DFT results

Experiment gives Ag (Fm-3m) a volume of 16.87 Å³/atom (diffraction). Ag was studied in SCC-DFTB (tight binding), where its V/N equals 19.3 A^3/atom.

Within MS-B86bl, a neutral boron-on-beryllium antisite defect (11-fold site) in Be4B (space group P4/nmm) (40-atom cell) is found to have a DOS within ~0.4 eV of EF of 0.097 states/eV per atom.